monoclinic ordered MgBr₀.₅I₁.₅ [Pm, no. 6] by r2SCAN+rVV10 => formation energy -1.59 eV/atom
tetragonal Pt₁₂GaPbAl₂ [I4/mmm, no. 139] by DFT-LDA (remark: doubtful: it includes the strain energy of another functional's geometry) => formation energy -0.47 eV/atom
monoclinic Cu₂CdGeSTe₃ [Cm, no. 8] by DFT (PBEsol) => formation energy -0.19 eV/atom
monoclinic vanadium ditelluride by r2SCAN+D3(BJ) (remark: doubtful) => formation energy -0.44 eV/atom
D019 WCo3 [P63/mmc] by MACE-MPA-0 (machine-learned potential) => formation energy -0.08 eV/atom
orthorhombic Ta₆WMo₅ [Immm, no. 71] by BEEF-vdW (remark: doubtful: it includes the strain energy of another functional's geometry) => formation energy -0.17 eV/atom
tetragonal ordered Cs₀.₅Rb₀.₅HCl₂ [I422, no. 97] by PET-OMat-S (machine-learned potential) => formation energy -1.43 eV/atom
trigonal Rb₂KAt₃ [P-3m1, no. 164] by HSE06 hybrid DFT => formation energy -1.74 eV/atom
tetragonal ordered Cd₀.₈Hg₀.₂Se₀.₂Te₀.₈ [I-4, no. 82] by HSE06 hybrid DFT (remark: doubtful: it includes the strain energy of another functional's geometry) => formation energy -0.55 eV/atom
orthorhombic ScIrGa [Pnma, no. 62] by HSE06 hybrid DFT (remark: doubtful: it includes the strain energy of another functional's geometry) => formation energy -0.99 eV/atom
rhombohedral ordered Cs₀.₇₅Rb₀.₂₅ScS₂ [R3m, no. 160] by SG4 (remark: doubtful: it includes the strain energy of another functional's geometry) => formation energy -1.65 eV/atom
monoclinic ordered ZrSnS₃.₅Se₀.₅ [Pm, no. 6] by DFT-LDA (remark: doubtful: it includes the strain energy of another functional's geometry) => formation energy -0.98 eV/atom
cubic TmPt₃ [Pm-3m, no. 221] by SevenNet-l3i5 (machine-learned potential) => formation energy -1.08 eV/atom; vs experiment: formation enthalpy -364 kJ/mol (give or take 0.022, by direct synthesis calorimetry)
monoclinic MnCo₂Ni₁₂ [C2/m, no. 12] by MACE-MPA-0 (machine-learned potential) => formation energy 0.00 eV/atom
monoclinic Ga₃SeS₂ [Cm, no. 8], two-dimensional crystal, layer count 1 by r2SCAN+D3(BJ) => formation energy -0.72 eV/atom
monoclinic Zr₂VS₄Te₂ [Cm, no. 8], two-dimensional crystal, layer count 1 by GAM (remark: doubtful: it includes the strain energy of another functional's geometry) => formation energy -0.67 eV/atom